Simulation summary

optB88-vdW run on cubic ordered Hf0.75Ti0.25N (Pm-3m), biaxially strained by +3% in the (001) plane finished: calculated band gap = 0.00 eV
vdW-DF-cx run on monoclinic O6 Sc1 Sr2 Ta1 (C2/c) (remark: doubtful: it includes the strain energy of another functional's geometry) finished: formation energy = -3.55 eV/atom
GGA-PBEsol run on tetragonal Ba1 Cr1 Sb2 (I4/mmm), uniaxially strained by -2.25% along [001] finished: volume = 28.3 Å³/atom
GGA-PBE run on hexagonal Ga1 In1 O6 Y2 (P-6m2) finished: volume = 13.7 Å³/atom
GGA-PBE run on hexagonal Al1 As3 La2 (P-6m2), cell parameters taken from Y2AlAs3 finished: density of states within about 0.2 eV of the Fermi level = 0.578 states/eV per atom
r2SCAN meta-GGA run on Ag6InSn (P4/mmm), -4.5% biaxial strain in the (001) plane finished: density of states within about 0.2 eV of the Fermi level = 0.283 states/eV per atom
PET-OMAD-S (machine-learned potential) run on Al3GaSb2As2 (Cmm2), +3.6% biaxial strain in the (001) plane finished: volume = 26.7 Å³/atom
DFT-LDA run on Cd2SSe (P-4m2), P-4m2 order with 33% unlike pairs finished: volume = 25.9 Å³/atom
GGA-PBEsol run on Hf1 Re1 S2 Se2, sheet, cell parameters taken from MoReS2Se2 finished: mean distance to the nearest neighbour = 2.436 Å, height between the outermost atoms = 3.480 Å, mean distance from the Hf site to its 6 nearest neighbours = 2.537 Å
PET-OMAD-S (machine-learned potential) run on alpha′-Ag3In, biaxially strained by -0.8% in the (111) plane finished: volume = 17.6 Å³/atom [expt.: unstrained Ag3In (Pm-3m): volume 17.79 Å³/atom (diffraction)]
MACE-MPA-0 (machine-learned potential) run on rutile GeO2 (P42/mnm) (remark: without LO-TO splitting) finished: highest zone-center phonon = 775 cm-1 [expt.: highest zone-centre phonon 870 cm⁻¹ (rutile, single crystal, B2g, Raman)]
RPBE run on rhombohedral CuAlTe2 (copper aluminum telluride) (R3m) finished: density of states within about 0.2 eV of the Fermi level = 0.085 states/eV per atom